DFT results

When PtNi6Cu in P4/mmm is calculated with OFR2 (remark: doubtful: it includes the strain energy of another functional's geometry), the formation enthalpy is -0.01 eV per atom.
When SrOsFeO6 in P-31m is calculated with DFT (r2SCAN) (remark: not the ground state), the total magnetic moment per atom is 0.32 μB per atom.
When C4H12F4O2Se2Sn2 in P-1 is calculated with r2SCAN+D3(BJ)-ATM, the hole eff. mass (directional harmonic avg.) is 2.338 m0.
We ran hybrid DFT (HSE06) on Rb4HfS4 in I-42m (under an applied pressure of 1 GPa) and found that its cell length a is 7.712 Å, its cell length c is 12.22 Å, its theoretical density is 2.965 g/cc, its average distance from each atom to its closest neighbor is 2.736 Å, its minimum distance from Rb to its nearest neighbors is 3.149 Å and its longest center-to-vertex distance in the Rb coordination polyhedron is 3.191 Å.
We ran DFT-PBEsol on CrAu5 in C2/m and found that its formation enthalpy is 0.05 eV per atom.
When SiGe in P3m1 is calculated with hybrid DFT (HSE06), the calculated direct band gap is 1.307 eV, the VRH shear modulus G is 63.08 GPa, the Hill-averaged Young's modulus is 151.8 GPa, the c11 is 177.3 GPa, the c12 is 46.46 GPa and the c13 is 31.57 GPa.
We ran hybrid DFT (HSE06) on vanadium diboride in R-3m (remark: doubtful: it includes the strain energy of another functional's geometry) and found that its formation enthalpy is -0.71 eV per atom. As measured, VB2 (P6/mmm) has a formation enthalpy of -48.7 kcal/mol (298 K).
When SnGeO2 in Pc (biaxially strained by +1% in the (010) plane) is calculated with DD-RSH-CAM, the lowest photon energy hν with α ≥ 10 μm⁻¹ is 3.927 eV, the R at 589 nm is 17.45 %, the 589 nm refractive index is 2.435, the k at 589 nm is 0.000, the 193 nm refractive index is 1.764 and the k at 193 nm is 1.218.
When AuCu5 in Pmmn (-1.5% uniaxial deformation along [001]) is calculated with DFT (r2SCAN), the longest center-to-vertex distance in the Au coordination polyhedron is 2.645 Å and the average strain perpendicular to the loading direction is 0.504 %.
When SrSc4Ga5 in P4/mmm is calculated with BEEF-vdW (remark: doubtful), the near-Fermi-level density of states (DOS, window half-width ≈ 0.2 eV) is 0.548 states/eV per atom.
We ran DFT (r2SCAN) on TaNb4Ru5 in P2/m (under an applied pressure of 7.5 GPa) and found that its volume per atom is 15.4 A^3/atom.
When carbon dioxide in P42/mnm (under an applied pressure of 1.5 GPa) is calculated with HSE06+D3, the volume per atom is 13.2 A^3/atom. Experimentally, CO2 (Pa-3) at ambient pressure has a volume of 14.82 Å³/atom (150 K, diffraction).
We ran DFT (r2SCAN) on Mo4GaC2P in P-6m2 and found that its R at 589 nm is 54.30 %, its 589 nm refractive index is 2.812, its k at 589 nm is 3.175, its 193 nm refractive index is 2.350 and its k at 193 nm is 2.603.
We ran r2SCAN+D3(BJ) on C14H8CuN6O2 in P-1 (under an applied pressure of 3 GPa) and found that its total magnetic moment per atom is 0.03 μB per atom.
We ran rVV10+SOC on α-O in C2/m (-4.5% biaxial strain in the (100) plane) and found that its calculated bandgap is 0.97 eV.
When MgHg2Te3 in Imm2 is calculated with HSEsol, the calculated bandgap is 0.93 eV.
When Mg2GeSe4 in Fd-3m is calculated with DFT (r2SCAN), the volume per atom is 23.0 A^3/atom.
We ran SOGGA on As2S2Se in R-3m (biaxially strained by -0.75% in the (0001) plane) and found that its hole eff. mass (directional harmonic avg.) is 0.544 m0.
When KLiAgF6 in P-31c is calculated with PET-MAD-S 1.6 (machine-learned potential) (remark: without LO-TO splitting), the highest Γ-point phonon frequency is 553 1/cm.
We ran DFT (r2SCAN) on Hf3CoNi2Si3 in P3m1 (remark: doubtful) and found that its near-Fermi-level density of states (DOS, window half-width ≈ 0.2 eV) is 0.520 states/eV per atom.
When MgBi2O6 in C2/m is calculated with DFT (r2SCAN), the mean bond length between the Mg site and its 4 nearest neighbours is 2.145 Å.
When Au2Pb5 in R-3m (under an applied pressure of 0.5 GPa) is calculated with HISS+SOC, the near-Fermi-level density of states (DOS, window half-width ≈ 0.2 eV) is 0.369 states/eV per atom.
When Ba3Au2Zn2P4 in P-3m1 (biaxially strained by -3% in the (0001) plane) is calculated with optPBE-vdW (remark: doubtful), the strain energy per atom is 16.72 meV per atom.
We ran rev-vdW-DF2 on NbMoSe4 in P-3m1 and found that its near-Fermi-level density of states (DOS, window half-width ≈ 0.4 eV) is 0.413 states/eV per atom.